DFT results

Formula, Symmetry, Case, Theory, Remark, Result, measured
CoB4, "Pnnm, #58", -, DFT-PBE, doubtful: it includes the strain energy of another functional's geometry, formation enthalpy -0.1 eV/atom, -
C40 TaSi2, "P6_422, #181", "(0001) slab, film 13.1 angstroms in thickness", vdW-DF2, -, vacuum work function 4.2 eV, TaSi2 (P6222): work function 4.71 eV (298 K)
Au3AgIn, P3m1, "neutral Au vacancy (next to 3 Ag, 6 Au and 2 In), 30-atom cell", DFT-PBE, -, electronic density of states near the Fermi level (within about 0.4 eV) 0.382 states/eV per atom, -
Fe3Co, "Pmma, #51", "(100) slab, film 7.9 angstroms in thickness", DFT (LDA), -, vacuum work function 4.9 eV, -
ScInO3, "Pna2_1, #33", -, DFT-PBE, doubtful, harmonic mean of the directional hole effective masses 2.108 m₀, -
Ga5NP4, "R3m, #160", "V_P[0] (site 3 of 4), 30-site supercell", DFT-HSE06, -, calculated gap between the highest occupied and lowest unoccupied levels 0.000 eV, -
MgSn3O4, "Pmm2, #25", "Mg_Sn[0] (site 2 of 2), supercell size: 32 atoms, reference: pure elements", r²SCAN+D3(BJ), -, defect formation enthalpy ΔHf -2.2 eV, -
SnGe2CSi8, "C2, #5", -, DFT-r2SCAN, -, volume 20 Å³ per atom, -
Hg4Cd4Se4Te3S, "Imm2, #44", -, DFT-PBE, -, "E_mix (ref. HgCdSeTe and HgCdSeS, both Pmm2) 8.536 meV per atom", -
ordered Sn0.5Ge0.5, "P3m1, #156", -, DFT-PBEsol, -, volume 29 Å³ per atom, -
Ga2NP, "P3m1, #156", "(11-20) slab, film 7.0 angstroms in thickness", DFT-r2SCAN, -, ionisation energy 5.5 eV, -
SnIn, C2/m, "(010) surface, 11.8 Å film", DFT-PBEsol, -, vacuum work function 3.9 eV, -
AlGaB2As4, "P-42m, #111", -, DFT-PBEsol, doubtful: the cell and its end members may not have kept one structure, "E_mix (ref. Al3GaAs4 and GaB3As4, both P-43m) 84.46 meV per atom", -
SnGeSi10, "Cm, #8", -, PET-MAD-S 1.6 (machine-learned potential), -, compression modulus 81 GPa, -
SnSeS, "Imma, #74", "V_S[0], supercell size: 24 atoms, reference: pure elements", DFT-r2SCAN, -, defect formation enthalpy ΔHf 1.7 eV, -
gamma-Y2Si2O7, "P2_1/c, #14", -, DFT-PBEsol, -, volume 13 Å³ per atom, "Y2Si2O7 (C2/m): volume 12.91 Å³/atom (100 K, diffraction)"
InAl2As2P, "P3m1, #156", -, PET-OMat-S (machine-learned potential), -, volume 24 Å³ per atom, -
bcc Fe, Im-3m, "(111) surface, 5.6 Å film", DFT-PBEsol, -, average nearest-neighbor distance 2.345 Å; slab thickness between the outermost nuclei 4.628 Å, -
ordered ZnS0.5Se0.5, "R3m, #160", -, DFT-PBEsol, -, lattice parameter a 3.887 Å; lattice parameter c 19.07 Å, -
TiSi2, -, "slab cut parallel to the (100) plane, roughly 7 Å in thickness, outermost Ti sites occupied by Ta", DFT-PBE, -, vacuum work function 4.2 eV, -
delta-AuSn, -, "(10-10) slab, film 11.3 angstroms in thickness", DFT-PBEsol, -, vacuum work function 4.3 eV, -
rhombohedral MoS2, -, "2D sheet, N = 2 layers", r²SCAN+D3(BJ), doubtful, electron affinity (EA) 4.4 eV, MoS2 (P63/mmc): electron affinity 4 eV
ZnTe, F-43m, "(110) surface, 8.5 Å film", DFT (LDA), -, electron affinity (EA) 3.4 eV, "ZnTe (cubic, F-43m): electron affinity 3.53 eV (298 K)"
3C-SiC, F-43m, "In substituting for Si, 1 in 16", r²SCAN+D3(BJ), doubtful, total spin magnetic moment of the cell 0.297 Bohr magnetons; highest spin moment of any atom 0.015 Bohr magnetons, -
YScSi2O7, C2/m, -, DFT-r2SCAN, -, lattice parameter a 10.37 Å; unit cell dimension b 8.662 Å; lattice parameter c 6.724 Å, -
La2B3C, "Amm2, #38", -, SevenNet-0 (machine-learned potential), -, frequency of the highest optical mode at Γ in the computed cell 1403 cm-1, -
GaAlNAs, "P222_1, #17", -, DFT (LDA), -, volume 16 Å³ per atom, -
MgPb4SnS6, P2/m, "(110) surface, 3.6 Å film", DFT-PBE, -, electron affinity (EA) 3.6 eV, -
CsCl-type ScRu, -, "(110) slab, film 4.5 angstroms in thickness", DFT-r2SCAN, -, vacuum work function 4.1 eV, -
MgCd2ZnS4, "Pm, #6", "V_S[0] (next to 3 Cd and 1 Mg), supercell size: 32 atoms, reference: pure elements", DFT-r2SCAN, -, defect formation enthalpy ΔHf 2.6 eV, -
ordered In0.5Al0.5Sb, "P3m1, #156", "Al_In[0] (site 1 of 3), supercell size: 36 atoms, reference: pure elements", DFT-PBEsol, doubtful, defect formation enthalpy ΔHf -0.1 eV, -
Hf2Zr2N3, "R3m, #160", "(11-20) slab, film 6.4 angstroms in thickness", r²SCAN+rVV10, -, vacuum work function 3.5 eV, -